DFT results

| Compound | Symmetry | Case | experiment | Theory | Remark | Calculated band gap [eV] |
|---|---|---|---|---|---|---|
| wurtzite BeSe | P6₃mc, No. 186 | +3% biaxial strain in the (0001) plane, other dimensions held | unstrained BeSe (adamantine, F-43m): band gap = 4.3 eV (300 K) | GW (G0W0@PBE) | - | 4.54 |
| GeO₂ | Pa3̄, No. 205 | - | GeO2 (rutile, P42/mnm): band gap = 4.6 eV | MS2 | - | 0.91 |
| pyrite-type CdSe₂ | - | -1% biaxial strain in the (001) plane | - | HSE06@PBE | - | 1.41 |
| Cs₄LiFeBr₈ | P4/mmm, No. 123 | +1.5% biaxial strain in the (001) plane | - | PBEsol | - | 0.00 |
| Ga₂S₂Te | I4₁md, No. 109 | - | - | HSE06@PBE | - | 2.95 |
| In₃Ga₃P₄Sb₂ | P3m1, No. 156 | - | - | HSE06 | doubtful: the step to a band edge, which was taken from another method's bands, may not hold here | 0.00 |
| wurtzite AlN | P63mc | -2.4% uniaxial strain along [11-20] | unstrained AlN (wurtzite, P63mc): band gap = 6.2 eV (298 K) | HSE06@PBE | - | 5.72 |
| Ga₇AlN₈ | P4̄m2, No. 115 | - | - | TPSS | - | 1.91 |
| MgNb₂O₆ | Pbcn, No. 60 | +1.5% shear strain between [100] and [010] | unstrained MgNb2O6 (Pbcn): optical gap = 4.2 eV (single crystal, 15 K, optical absorption edge) | r2SCAN | - | 4.09 |
| WRe₃O₁₂ | Pmm2, No. 25 | - | - | vdW-DF | - | 0.00 |
| Hf₃ZrCN₃ | Pmm2, No. 25 | -1% biaxial strain in the (001) plane | - | PBE | - | 0.00 |
| In₂GaAlO₆ | Cm, No. 8 | -0.5% biaxial strain in the (100) plane | - | PBE+D3(BJ) | - | 1.60 |
| vacancy-ordered double perovskite Cs₂ZrI₆ | - | +0.8% biaxial strain in the (001) plane | - | PBE0@PBE | - | 3.66 |
| Hf₄WC₅ | R3̄m, No. 166 | +2.4% uniaxial strain along [0001], other dimensions held | - | PBEsol | - | 0.00 |
| SnSi₇C₄Ge₄ | P3m1, No. 156 | - | - | LAK | - | 0.00 |
| SrPbP | P6̄m2, No. 187 | at 4 GPa | - | PBEsol+D3(BJ) | - | 0.00 |
| PtIr | R3̄m, No. 166 | - | - | PBE | - | 0.00 |
| BaGaAlTe₄ | I222, No. 23 | - | - | r2SCAN | - | 1.21 |
| Zn₂SnGeO₆ | R3, No. 146 | - | - | GW (G0W0@PBE) | - | 2.58 |
| CdHgSe₂ | P3m1, No. 156 | - | - | LDA (VWN) | - | 0.00 |
| Zn₂GaIn₃O₈ | R3̄m, No. 166 | - | - | WC | - | 1.34 |
| K₃ClBr₂ | P3m1, No. 156 | P3m1 order with 31% unlike pairs | - | HSE06@PBE | - | 5.54 |
| tetragonal PbTiO₃ | - | +3.6% uniaxial strain along [001] | - | GW (G0W0@PBE) | - | 3.89 |
| NaSn₂As₂ | R3̄m, No. 166 | +1% biaxial strain in the (0001) plane | unstrained NaSn2As2 (R-3m): band gap = 0 eV (metallic, no gap) | BLYP | - | 0.00 |